crystal  space group  system  functional  remark  result  experiment
RbLiZnTe2  P3m1  -  mBJ+SOC  -  hole mass (harmonic mean over directions) 0.578 m_e  -
MgZn3O2S2  Pmm2  -  DFT-LDA  doubtful  hole mass (harmonic mean over directions) 0.559 m_e  -
InAsS4  I-4  -  r2SCAN meta-GGA  -  lowest optical phonon at the zone centre (negative if imaginary) 76.53 cm⁻¹; mean lattice thermal conductivity at 300 K 2.731 W/(m K); lattice thermal conductivity across the c axis at 300 K 2.377 W/(m K); lattice thermal conductivity along the c axis at 300 K 3.439 W/(m K); mean lattice thermal conductivity at 300 K with a single isotope of each element 2.742 W/(m K)  -
HfPt4S10  C2/m  -  rVV10  -  energy of formation -0.68 eV/atom  -
α-B  R-3m  under biaxial strain of -1.2% in the (0001) plane  GGA-PBEsol  -  energy relative to the unstrained cell 3.834 meV/atom; mean in-plane stress, positive in tension -7.349 GPa  -
Cu2SiS3  Cmc21  -1% biaxial strain in the (001) plane  SevenNet-l3i5 (machine-learned potential)  -  volume 17.6 Å³/atom  -
K3Ag3P2  R-3m  -  PET-MAD-S 1.6 (machine-learned potential)  -  energy of formation -0.42 eV/atom  -
AgBiOSe  P4/nmm  under biaxial strain of +1.5% in the (110) plane  HSE06 hybrid DFT  -  volume 19.4 Å³/atom  -
chalcopyrite MgGeAs2  -  -  r2SCAN meta-GGA  -  density 4.158 g/cm³; mean distance to the nearest neighbour 2.482 Å; lattice constant a 5.957 Å; lattice constant c 11.11 Å; mean distance from Ge to its 4 nearest neighbours 2.439 Å  -
Ti3MoSi2  Fmm2  -  vdW-DF3-opt1  -  volume 14.9 Å³/atom  -
In3Ga2Al2Sb7  R3m  -  BLYP  doubtful: it includes the strain energy of another functional's geometry  energy of formation -0.22 eV/atom  -
Mo2Ru4CuAl  R-3m  -  GGA-PBEsol  -  elastic constant C33 445.3 GPa; elastic constant C44 87.52 GPa; Poisson's ratio (Hill average) 0.346; longitudinal speed of sound in a polycrystal 6.207 km/s; transverse speed of sound in a polycrystal 3.013 km/s; elastic Debye temperature 421.6 K  -
Sr2Ag2CoO2S2  I4/mmm  -  r2SCAN meta-GGA  -  volume 17.1 Å³/atom  -
InAl4P3As2  Imm2  -  PET-OMAD-S (machine-learned potential)  -  energy of formation -0.44 eV/atom  -
KCo2P2  I4/mmm  -  SevenNet-0 (machine-learned potential)  -  energy of formation -0.63 eV/atom  -
CdBr2  R-3m  -  HSE06+D3(BJ)  -  volume 28.0 Å³/atom  -
SrAl2Se4  I422  -  r2SCAN meta-GGA  without LO-TO splitting  top optical phonon 428 cm-1  -
HfCuSn  P4/nmm  -  SevenNet-l3i5 (machine-learned potential)  doubtful: it relaxed to a cell whose proportions differ from the given one's by over 8%  volume 18.9 Å³/atom  -
AgCuIn  I4mm  -3% biaxial strain in the (100) plane  GGA-PBEsol  -  volume 16.4 Å³/atom  -
BaAu2  P6/mmm  -  r2SCAN meta-GGA  -  volume 28.4 Å³/atom  volume 27.44 Å³/atom (diffraction)
SnHgS2  P3m1  -  B3LYP  -  calculated band gap 1.19 eV  -
Sc3In3GaN7  R3m  +0.5% biaxial strain in the (0001) plane  HSE06 hybrid DFT  -  calculated smallest direct gap 2.055 eV  -
Cs2RhClBr5  I4mm  -  PET-OMat-S (machine-learned potential)  -  bulk modulus 9 GPa  -
La2Cu3Si  Pmm2  -  GGA-PBEsol  -  longitudinal speed of sound in a polycrystal 4.052 km/s; transverse speed of sound in a polycrystal 1.832 km/s; elastic Debye temperature 224.9 K  -